First-principles data

Co4B6O13 in I-43m, cubic; r2SCAN+U; Curie Weiss temperature: -74 K [measured: Curie-Weiss temperature -190 K (fitted above 100 K, from the magnetic susceptibility, on a single crystal)]
CoFeN2 in R3m, rhombohedral; r²SCAN; Curie Weiss temperature: -2840 K
MgMn3CrO8 in Cm; r2SCAN+U; Curie Weiss temperature: 79 K
Cs2MnSnS4 in Fddd, orthorhombic; r2SCAN+rVV10; Curie Weiss temperature: -15 K